According to r2SCAN meta-GGA, NiCaH3 [Pm-3m] has a volume of 8.6 Å^3/atom. When NiCaH3 (Pm-3m) is measured, the volume is 8.96 Å³/atom (diffraction).
At the r2SCAN+U level, WNi2O6 [P-1] shows a volume of 12.0 Å^3/atom.
According to r2SCAN meta-GGA, Ga5Si [Cmce] (spin-restricted) has a volume of 19.3 Å^3/atom.
According to r2SCAN+rVV10, HfAl2S5 [P-3m1] has a volume of 20.6 Å^3/atom.
At the HSE06 hybrid DFT level, YMn2CmO3Se2 [C222] shows a volume of 17.5 Å^3/atom.
According to r2SCAN+U+rVV10, TiNi2BiO6 [P212121] has a volume of 11.0 Å^3/atom.
According to r2SCAN+rVV10, MgCr2ZrTe5 [P63mc] has a volume of 25.9 Å^3/atom.
According to r2SCAN+U, InCoLaO5 [C2/c] has a volume of 14.6 Å^3/atom.
According to r2SCAN meta-GGA, Sn2AlCuAs4 [I-4] has a volume of 24.8 Å^3/atom.
According to r2SCAN meta-GGA, GaGe3N5 [Pm] has a volume of 12.1 Å^3/atom.
At the r2SCAN+U level, Co3Cu2O4 [Pc] shows a volume of 11.9 Å^3/atom.
According to r2SCAN meta-GGA, Ag4BaO3 [P1] has a volume of 17.0 Å^3/atom.
At the r2SCAN meta-GGA level, Ga2N [P3m1] shows a volume of 14.0 Å^3/atom.
At the r2SCAN meta-GGA level, CuPt2ScO6 [P-1] shows a volume of 11.3 Å^3/atom.
At the r2SCAN meta-GGA level, HfAlBO5 [C2/m] shows a volume of 9.7 Å^3/atom.
At the r2SCAN meta-GGA level, Ag2RhHfO5 [P21] shows a volume of 12.7 Å^3/atom.
According to r2SCAN meta-GGA, Cr3NaK2H12 [C2/c] has a volume of 11.2 Å^3/atom.
According to r2SCAN+U, Mo4Gd4O11 [Pbam] has a volume of 13.6 Å^3/atom. In the lab, it shows a volume of 12.93 Å³/atom (293 K, diffraction).
According to r2SCAN meta-GGA, LaSr2Si [Pnma] has a volume of 37.9 Å^3/atom.
According to r2SCAN+rVV10, Rb12GaGe4NbS18 [Cm] has a volume of 30.3 Å^3/atom.
According to r2SCAN+U, V2Fe3O8 [Cmce] has a volume of 11.4 Å^3/atom.
According to r2SCAN+U+rVV10, FeGeF7 [P21/c] has a volume of 12.7 Å^3/atom.
According to DFT (PBEsol), Mn3TiScGe [P63mc] has a volume of 13.3 Å^3/atom.
According to r2SCAN+rVV10, CdTe (cadmium telluride) [P-3m1] has a volume of 33.7 Å^3/atom. When CdTe (F-43m) is measured, the volume is 34.01 Å³/atom (diffraction).